compound	symmetry	system	method	mean atomic volume [Å³/atom]	measured
Ca4PSbO	Cmcm	Amm2 atomic arrangement with 78% mixed pairs	MACE-MPA-0 (machine-learned potential)	24.3	-
Li3AsO4	I4/mmm	-	PBEsol	8.3	-
Fe6PtNi	P4/mmm	biaxial ε_∥ = -0.75%, (110) plane	MACE-MPA-0 (machine-learned potential)	12.4	-
CsCl-type IrAl	-	-2% strain applied along the [111] axis	LDA	13.1	-
ZrHfSiN	R3m	-	PBEsol	15.0	-
Bi	C2/m	-	PBE	34.0	Bi (R-3m): volume 35.38 Å³/atom (diffraction)
La3Ni2B2N3	I4/mmm	biaxial ε_∥ = -1.2%, (001) plane	PBEsol	13.5	unstrained La3Ni2B2N3 (I4/mmm): volume 14.30 Å³/atom (diffraction)
Pb4Sn2Nb2O13	Imm2	-	MACE-MPA-0 (machine-learned potential)	15.0	-
ZrTiN2	R-3m	-	PBEsol	10.6	-
PdCu5	C2/m	biaxial ε_∥ = +1.6%, (010) plane	MEAM (force field)	12.3	-
PbCuH4	P4/mmm	-	PBEsol	9.6	-
β-Pt2Si	-	at a pressure of 5 GPa	r2SCAN	14.2	Pt2Si (I4/mmm) at ambient pressure: volume 15.49 Å³/atom (diffraction)
rock-salt ZrN	Fm-3m	+3% biaxial strain in the (110) plane	SevenNet-l3i5 (machine-learned potential)	12.7	unstrained ZrN (Fm-3m): volume 11.99 Å³/atom (diffraction)
Cs2ZnBr4	Pnma	+0.5% strain applied along the [010] axis	r2SCAN	38.7	unstrained Cs2ZnBr4 (Pnma): volume 38.24 Å³/atom (diffraction)
KScNb2O6	I-42m	-	PBE	12.5	-
rocksalt ZrC	-	-	revPBE	13.2	volume 12.98 Å³/atom (298 K, diffraction)